## NaAuO2 (C2/m)
r²SCAN+rVV10 results
volume per atom: 13 A^3/atom

## Tl₂Ag₂ZrTe₄ (thallium silver zirconium telluride) (C222)
r²SCAN+rVV10 results
volume per atom: 32 A^3/atom

## half-Heusler LiGaSn
DFT-r2SCAN results
volume per atom: 21 A^3/atom

## Ba₃IrSi₃N₃ (P6₃/m)
DFT (LDA) results
volume per atom: 26 A^3/atom

## MoGeSi (P4/nmm)
DFT-r2SCAN results
volume per atom: 14 A^3/atom

## NaFe₂O₃ (sodium iron oxide) (P1̄)
DFT-r2SCAN results
volume per atom: 10 A^3/atom
experimental value: NaFe2O3 (P-3m1): volume = 10.42 Å³/atom (diffraction)

## Cu₁₁S₈ (copper sulfide) (R3m), ISPIN = 1
DFT-r2SCAN results
volume per atom: 16 A^3/atom

## V₃F₇ (vanadium fluoride) (C2/c)
r²SCAN+rVV10 results
volume per atom: 12 A^3/atom

## CaNi2Si2 (I4/mmm)
DFT-PBE results
volume per atom: 15 A^3/atom

## RbMg₂HTe₂ (P4/mmm)
r²SCAN+rVV10 results
volume per atom: 26 A^3/atom

## Mg3(BO3)I3 (P-1)
DFT-PBE results
volume per atom: 30 A^3/atom

## Co₂CrGe Heusler alloy
DFT-PBE results
volume per atom: 12 A^3/atom

## Lu₃YO₆ (lutetium yttrium oxide) (R3)
DFT-HSE06 results
volume per atom: 14 A^3/atom

## PtI₂ (platinous iodide) (R3̄)
r²SCAN+rVV10 results
volume per atom: 37 A^3/atom

## La-Ir-Al compound LaIrAl (P4/nmm)
DFT-PBE results
volume per atom: 23 A^3/atom

## Ra₃Ni₃O₈ (radium nickel oxide) (P3̄m1)
r²SCAN+U results
volume per atom: 15 A^3/atom

## Na2ThGe2O7 (P-1)
DFT-r2SCAN results
volume per atom: 15 A^3/atom

## Y2CoAlO6 (P21/c)
DFT-PBE results
volume per atom: 10 A^3/atom

## MnScF6 (C2/m)
r²SCAN+U results
volume per atom: 19 A^3/atom

## EuCl2 (Pnma)
r²SCAN+rVV10 results
volume per atom: 24 A^3/atom

## Na₂Mo₂O₇ (disodium dimolybdate) (P3̄1m)
DFT-PBE results
volume per atom: 20 A^3/atom

## LaOI (P4/nmm)
HSE06+D3 results
volume per atom: 25 A^3/atom
experimental value: volume = 26.12 Å³/atom (diffraction)

## Sr₃MnCrN₄ (strontium manganese chromium nitride) (C2)
r²SCAN+rVV10 results
volume per atom: 15 A^3/atom

## Gd-Hg-In compound GdHg₃In₄ (I4/mmm)
DFT-r2SCAN results
volume per atom: 25 A^3/atom